First-principles data

Ag₄SbSe₄ (C2/m, no. 12)
functional: PBEsol
G_H: 13.09 GPa
polycrystalline Young's modulus (Hill): 35.37 GPa
ν (Hill average): 0.351
v_L (polycrystal): 2.865 km/s
polycrystalline transverse sound velocity: 1.372 km/s
Debye temperature from elastic wave velocities: 161.4 K

TaVMoC₂ (R3m, no. 160)
functional: MACE-MPA-0 (machine-learned potential)
G_H: 155.6 GPa
polycrystalline Young's modulus (Hill): 402.5 GPa
second-order elastic constant C11: 528.5 GPa
second-order elastic constant C12: 193.8 GPa
second-order elastic constant C13: 226.4 GPa
second-order elastic constant C33: 576.7 GPa

TaNb2C2 (R-3m)
functional: PET-OMat-S (machine-learned potential)
G_H: 118.8 GPa
polycrystalline Young's modulus (Hill): 306.4 GPa
second-order elastic constant C11: 436.7 GPa
second-order elastic constant C12: 124.0 GPa
second-order elastic constant C13: 161.9 GPa
second-order elastic constant C33: 416.9 GPa

Ca₂MgMoO₆ (Fm-3m, no. 225)
functional: PBEsol
G_H: 80.53 GPa
polycrystalline Young's modulus (Hill): 204.7 GPa
second-order elastic constant C11: 280.1 GPa
second-order elastic constant C12: 83.22 GPa
second-order elastic constant C44: 70.39 GPa
Γ-point frequency of the computational cell's topmost phonon branch: 876.3 cm-1

Y2Au2SiGe (Cm)
functional: PBEsol
G_H: 53.54 GPa
polycrystalline Young's modulus (Hill): 137.4 GPa
Γ-point frequency of the computational cell's topmost phonon branch: 317.9 cm-1
YAuSi–YAuGe mixing energy (P63mc endmembers as reference): 0.928 meV per atom
ν (Hill average): 0.283
v_L (polycrystal): 4.356 km/s

Mn₂Zr₂CGe₂ (I4/mmm, no. 139)
functional: MACE-MPA-0 (machine-learned potential)
G_H: 81.02 GPa
polycrystalline Young's modulus (Hill): 199.6 GPa
second-order elastic constant C11: 215.2 GPa
second-order elastic constant C12: 90.24 GPa
second-order elastic constant C13: 51.09 GPa
second-order elastic constant C33: 305.4 GPa

BaRa₃Te₄ (Pm-3m, no. 221)
functional: PET-MAD-S 1.6 (machine-learned potential)
G_H: 13.32 GPa
polycrystalline Young's modulus (Hill): 33.84 GPa
Γ-point frequency of the computational cell's topmost phonon branch: 85.47 cm-1
RaTe–BaTe mixing energy (Fm-3m endmembers as reference): -11.32 meV per atom
ν (Hill average): 0.270
v_L (polycrystal): 2.689 km/s

AuAgSb (F-43m, no. 216)
functional: PET-MAD-S 1.6 (machine-learned potential)
G_H: 8.52 GPa
polycrystalline Young's modulus (Hill): 24.69 GPa
second-order elastic constant C11: 85.72 GPa
second-order elastic constant C12: 79.36 GPa
second-order elastic constant C44: 16.06 GPa
ν (Hill average): 0.450

ZnAlGaSe2S2 (P222)
functional: PBEsol
G_H: 29.87 GPa
polycrystalline Young's modulus (Hill): 75.29 GPa
ZnGa₂Se₂S₂–ZnAl₂Se₂S₂ mixing energy (P-42m endmembers as reference): 1.613 meV per atom
ν (Hill average): 0.260
v_L (polycrystal): 4.689 km/s
polycrystalline transverse sound velocity: 2.669 km/s

RbTeS2 (P1)
functional: HSE06
G_H: 5.11 GPa
polycrystalline Young's modulus (Hill): 13.43 GPa
Γ-point frequency of the computational cell's topmost phonon branch: 495.5 cm-1
ν (Hill average): 0.315
v_L (polycrystal): 2.401 km/s
polycrystalline transverse sound velocity: 1.249 km/s

Cs₃Ag₃As₂ (R-3m, no. 166)
functional: HSE06
G_H: 6.83 GPa
polycrystalline Young's modulus (Hill): 18.26 GPa
second-order elastic constant C11: 28.29 GPa
second-order elastic constant C12: 9.34 GPa
second-order elastic constant C13: 14.82 GPa
second-order elastic constant C33: 36.74 GPa

Cs₂CdPbO₄ (P2/m, no. 10)
functional: MACE-MPA-0 (machine-learned potential)
G_H: 29.72 GPa
polycrystalline Young's modulus (Hill): 78.00 GPa
Γ-point frequency of the computational cell's topmost phonon branch: 443.4 cm-1
ν (Hill average): 0.312
v_L (polycrystal): 3.889 km/s
polycrystalline transverse sound velocity: 2.032 km/s

CoGe (R-3m, no. 166)
functional: PET-OMat-S (machine-learned potential)
G_H: 20.05 GPa
polycrystalline Young's modulus (Hill): 57.53 GPa
ν (Hill average): 0.434
v_L (polycrystal): 4.454 km/s
polycrystalline transverse sound velocity: 1.517 km/s
Debye temperature from elastic wave velocities: 221.1 K
experimental value: CoGe (P213): Debye temperature = 403 K (calorimetric, T^3 term of the low-temperature heat capacity)

Ag₃Cd₂HgP₃S₁₂ (C2, no. 5)
functional: PET-MAD-S 1.6 (machine-learned potential)
G_H: 9.75 GPa
polycrystalline Young's modulus (Hill): 26.63 GPa
Γ-point frequency of the computational cell's topmost phonon branch: 534.5 cm-1
AgHgPS₄–AgCdPS₄ mixing energy (I-4 endmembers as reference): -0.170 meV per atom
ν (Hill average): 0.365
v_L (polycrystal): 3.412 km/s

Y5ScIn2N2 (I4/mmm)
functional: PET-MAD-S 1.6 (machine-learned potential)
G_H: 59.81 GPa
polycrystalline Young's modulus (Hill): 145.0 GPa
Γ-point frequency of the computational cell's topmost phonon branch: 422.5 cm-1
Sc₃InN–Y₃InN mixing energy (Pm-3m endmembers as reference): 10.97 meV per atom
ν (Hill average): 0.212
v_L (polycrystal): 5.356 km/s

Ti₂TaWCo₈Ni₄ (Fmm2, no. 42)
functional: EAM (force field)
G_H: 57.55 GPa
polycrystalline Young's modulus (Hill): 155.5 GPa
Γ-point frequency of the computational cell's topmost phonon branch: 340.9 cm-1
ν (Hill average): 0.351
v_L (polycrystal): 5.050 km/s
polycrystalline transverse sound velocity: 2.418 km/s

PdPt₃Te₈ (R-3, no. 148)
functional: PBEsol
remark: doubtful: differences from other cells or methods may come from unequal k-meshes, smearings or other settings
G_H: 32.93 GPa
polycrystalline Young's modulus (Hill): 89.31 GPa
second-order elastic constant C11: 145.7 GPa
second-order elastic constant C12: 82.99 GPa
second-order elastic constant C13: 80.74 GPa
second-order elastic constant C33: 149.3 GPa

CsRbMg₄Hg₄As₆ (Fmmm, no. 69)
functional: PET-MAD-S 1.6 (machine-learned potential)
G_H: 17.22 GPa
polycrystalline Young's modulus (Hill): 43.10 GPa
Γ-point frequency of the computational cell's topmost phonon branch: 264.9 cm-1
CsMg₂Hg₂As₃–RbMg₂Hg₂As₃ mixing energy (Pmmm endmembers as reference): 0.873 meV per atom
ν (Hill average): 0.252
v_L (polycrystal): 2.931 km/s

rhombohedral BiI₃
functional: rVV10
G_H: 7.22 GPa
polycrystalline Young's modulus (Hill): 18.55 GPa
second-order elastic constant C11: 25.93 GPa
second-order elastic constant C12: 9.34 GPa
second-order elastic constant C13: 8.98 GPa
second-order elastic constant C33: 23.01 GPa

Mn3Co5Ni2 (P4mm)
functional: MEAM (force field)
remark: not the ground state
G_H: 69.40 GPa
polycrystalline Young's modulus (Hill): 184.4 GPa
second-order elastic constant C11: 293.0 GPa
second-order elastic constant C12: 102.0 GPa
second-order elastic constant C13: 146.0 GPa
second-order elastic constant C33: 240.7 GPa

PtCu₄Ag (C2/m, no. 12)
functional: EAM (force field)
remark: doubtful: it relaxed to a cell whose proportions differ from the given one's by over 8%
G_H: 27.06 GPa
polycrystalline Young's modulus (Hill): 74.93 GPa
Γ-point frequency of the computational cell's topmost phonon branch: 240.2 cm-1
PtCu₅–PtAg₅ mixing energy (C2/m endmembers as reference): 20.69 meV per atom
ν (Hill average): 0.384
v_L (polycrystal): 3.495 km/s

BaPdTe (I4₁md, no. 109)
functional: PBEsol
G_H: 24.94 GPa
polycrystalline Young's modulus (Hill): 65.75 GPa
second-order elastic constant C11: 93.52 GPa
second-order elastic constant C12: 33.11 GPa
second-order elastic constant C13: 44.51 GPa

Co2Ga3 (P-3m1)
functional: MACE-MPA-0 (machine-learned potential)
G_H: 60.54 GPa
polycrystalline Young's modulus (Hill): 156.1 GPa
second-order elastic constant C11: 195.0 GPa
second-order elastic constant C12: 81.71 GPa
second-order elastic constant C13: 75.29 GPa
second-order elastic constant C33: 263.2 GPa

Ca₂Zn₂AsPH₂ (Cm, no. 8)
functional: PET-OMat-S (machine-learned potential)
G_H: 40.66 GPa
polycrystalline Young's modulus (Hill): 98.27 GPa
Γ-point frequency of the computational cell's topmost phonon branch: 1357 cm-1
CaZnPH–CaZnAsH mixing energy (P63mc endmembers as reference): 2.036 meV per atom
ν (Hill average): 0.208
v_L (polycrystal): 5.411 km/s